Ba3Ga2(HPO3)6 (R-3): calculated and measured properties

Volume. Calculations give 12.97 Å³/atom with r2SCAN. Measurements give 12.91 Å³/atom (293 K, diffraction).